Task: estimate the r2SCAN+D3(BJ) result for beta-BiI (C2/m) (started as C2/m (form 1)) (remark: doubtful: it includes the strain energy of another functional's geometry).
Answer: ΔE_f -0.5 eV per atom
In experiments on BiI (C2/m), the formation enthalpy is -13.33 kcal/mol (298 K).

Task: estimate the PET-OMat-S+D3(BJ) (machine-learned potential) result for CsAuBr2Cl (Cm).
Answer: average volume per atom 33 Å³/atom

Q: What does PBE give for TaW2N3 (P-6m2) (+1% biaxial strain in the (0001) plane)?
A: The lattice parameter a is 2.928 angstrom, the c-axis length is 8.611 angstrom, the density ρ is 15.34 g cm⁻³, the mean NN distance is 2.213 angstrom, the shortest Ta–X distance (X in the first shell) is 2.233 angstrom and the longest Ta–X distance (X = first-shell neighbor) is 2.233 angstrom.

Q: What does PBEsol give for half-Heusler HoAuSn (+3% (001) biaxial strain)?
A: The average volume per atom is 26 Å³/atom.
In experiments on unstrained HoAuSn (F-43m), the volume is 24.22 Å³/atom (diffraction).

Task: estimate the PBE+D3(BJ) result for Nb2Se3Te (P3m1).
Answer: average volume per atom 22 Å³/atom

Task: estimate the r2SCAN+D3(BJ)-ATM result for ZrTi2VSi4 (Pmmm).
Answer: ΔE_f -0.5 eV per atom

Q: What does r2SCAN+rVV10 give for AuAsP2S7 (C2)?
A: The electron band mass is 0.48 m0.

Task: estimate the PBEsol result for MoWO5 (Amm2).
Answer: ΔE_f -2.1 eV per atom

Q: What does PW91 give for LiBiCr4O8 (I-4m2) (+3.6% uniaxial strain along [100]) (remark: doubtful)?
A: The hole effective mass (harmonic mean over directions) is 1.710 m0.

Task: estimate the r2SCAN result for Ca2SeTe (R3m).
Answer: theoretical band gap 3.1 eV

Task: estimate the PBE result for TaV2Ga2 (P4/mbm).
Answer: ΔE_f -0.2 eV per atom

Q: What does PBE give for a sheet of VZrSe4 (+1.2% biaxial strain in its plane)?
A: The mean NN distance is 2.582 angstrom, the thickness between the outermost atoms is 3.206 angstrom, the shortest V–X distance (X in the first shell) is 2.555 angstrom and the longest V–X distance (X = first-shell neighbor) is 2.574 angstrom.